Calculated properties

At the EAM (force field) level, Mo3TaW4 [#65] (ε_[010] = +1%, uniaxial) shows an average volume per atom of 16 Å^3/atom.

At the r2SCAN level, HfNi2O6Ti [#146] shows a unit-cell edge length a of 5.158 Å, a lattice constant c of 13.77 Å, a mass density of 6.904 g cm⁻³, a mean nearest-neighbor separation of 1.965 Å, a d_min(Ni–first shell) of 2.026 Å and a distance from Ni to its farthest first-shell neighbor of 2.136 Å.

According to PBEsol, lead zirconate [#38] (+2% equibiaxial strain in (001)) has an energy difference ΔE with respect to the unstrained lattice of 9.022 meV atom⁻¹ and a mean biaxial stress (tension positive) of 4.994 GPa.

At the LDA level, TiWRuCu [P4mm] (on the lattice of TiWAgCu) shows an average DOS within approximately ±0.2 eV of the Fermi level of 0.737 states/eV per atom and a ⟨v_F⟩ of 3.161 10⁵ m/s.

According to r2SCAN, LiZnGa2 [P2/m] has a formation energy of -0.1 eV/atom.

At the PBEsol level, FeB-type titanium monosilicide [#62] (ε_[010] = +1.6%, uniaxial) shows an average DOS within approximately ±0.2 eV of the Fermi level of 0.295 states/eV per atom, an energy difference ΔE with respect to the unstrained lattice of 2.183 meV atom⁻¹ and a uniaxial stress (tension positive) of 3.451 GPa.

At the PBEsol level, ordered Sn0.25Si0.25Ge0.5 [#160] (-2% equibiaxial strain in (0001)) shows an average DOS within approximately ±0.2 eV of the Fermi level of 0.098 states/eV per atom, an energy difference ΔE with respect to the unstrained lattice of 9.619 meV atom⁻¹ and a mean biaxial stress (tension positive) of -3.022 GPa.

At the LDA level, Sr2PbTiO6 [P4mm] shows an electron effective mass m* of 0.33 m_0.

According to PET-OMAD-S (machine-learned potential), Si4Ti3W [#25] (+1% equibiaxial strain in (010)) has an average volume per atom of 15 Å^3/atom.

According to LDA, ordered Hf0.75Ti0.25N [#65] (+2% equibiaxial strain in (100)) has a calculated E_g of 0.0 eV.

According to r2SCAN, GaInMgO4 [#160] has a formation energy of -2.3 eV/atom.

According to r2SCAN+rVV10, CGeSi2 [#160] has an electronic density of states at the Fermi level N(E_F) of 0.166 states/eV per atom and a ⟨v_F⟩ of 6.700 10⁵ m/s.

At the PET-OMAD-S (machine-learned potential) level, ordered WGe0.5Si1.5 [#38] (-1.5% equibiaxial strain in (100)) shows an energy difference ΔE with respect to the unstrained lattice of 10.66 meV atom⁻¹ and a mean biaxial stress (tension positive) of -8.599 GPa.

According to PBE, Al3Ni5Zn2 [#123] has a mass density of 6.918 g cm⁻³, a mean nearest-neighbor separation of 2.494 Å, a unit-cell edge length a of 2.865 Å, a lattice constant c of 14.78 Å and a Zn-site bond length averaged over the 8 nearest neighbours of 2.527 Å.

At the TPSS level, AlCo2Si2 [#164] (remark: doubtful: it includes the strain energy of another functional's geometry) shows a formation energy of -0.5 eV/atom.

At the PBEsol level, Al5CuMoW [#123] (under +2.25% shear between [110] and [001]) shows an average DOS within approximately ±0.2 eV of the Fermi level of 0.118 states/eV per atom, an energy difference ΔE with respect to the unstrained lattice of 2.539 meV atom⁻¹ and a shearing stress of 2.508 GPa.

According to r2SCAN, Sr3FeV2O9 [P-3m1] has a magnetization M of 0.3 Bohr magnetons per atom.

At the PBE level, NiSnTi2 [#40] shows an average volume per atom of 17 Å^3/atom.

At the r2SCAN+rVV10 level, TlCdCl3 [Pm-3m] shows an average volume per atom of 27 Å^3/atom. Experiment gives TlCdCl3 (Pnma) a volume of 26.44 Å³/atom (diffraction).

At the PBE level, LiMoNbO6 [#146] shows a Voigt–Reuss–Hill shear modulus of 23.31 GPa, a Hill-averaged Young's modulus of 62.12 GPa, an elastic stiffness coefficient c11 of 113.0 GPa, an elastic stiffness coefficient c12 of 21.12 GPa and an elastic stiffness coefficient c13 of 32.73 GPa.

At the PBEsol level, K2NiF4-type distrontium ruthenate (-4.5% equibiaxial strain in (001)) shows a strain perpendicular to the (001) plane of 2.529 %.

According to r2SCAN, Al2Si2Y [#164] (+2.4% strain along the [1-100] axis, no transverse cell relaxation) has a mean nearest-neighbor separation of 2.607 Å, a d_min(Al–first shell) of 2.513 Å and a distance from Al to its farthest first-shell neighbor of 2.532 Å.

According to SevenNet-l3i5 (machine-learned potential), TiHfC2 [P3m1] has an incompressibility of 184 GPa.

At the mBJ level, mercury titanate [#167] shows an electron effective mass m* of 0.64 m_0.

At the HSE06+D3(BJ) level, La2O8SbTa [#8] (+1% equibiaxial strain in (010)) shows a calculated E_g^dir of 5.138 eV.

At the PBE level, AlAsPSb [#25] shows an average DOS within approximately ±0.2 eV of the Fermi level of 0.284 states/eV per atom.

At the HSE06@PBE level, BiGe2Sb3Te8 [#6] (+0.75% equibiaxial strain in (001)) (remark: doubtful: the step to a band edge, which was taken from another method's bands, may not hold here) shows a calculated E_g^dir of 0.450 eV.

According to PBEsol, C2NbSi [#156] has a formation energy of 0.1 eV/atom.

According to PBEsol, AgBMgO3 [#194] has a Voigt–Reuss–Hill shear modulus of 28.59 GPa, a Hill-averaged Young's modulus of 79.81 GPa and a ν_VRH of 0.396.

At the PET-OMAD-S (machine-learned potential) level, magnesium tin nitride [#160] (under 5 GPa) shows a min. optical phonon freq. at Γ (imag. as negative) of 119.4 cm⁻¹.

According to MACE-MPA-0 (machine-learned potential), S8TaTi2V [#35] (+1.5% equibiaxial strain in (100)) has an energy difference ΔE with respect to the unstrained lattice of 4.419 meV atom⁻¹ and a mean biaxial stress (tension positive) of 2.344 GPa.

According to PBEsol, silver tellurite [#12] (ε_[100] = -1%, uniaxial) (remark: doubtful) has a directionally averaged hole effective mass (harmonic mean) of 1.103 m_0.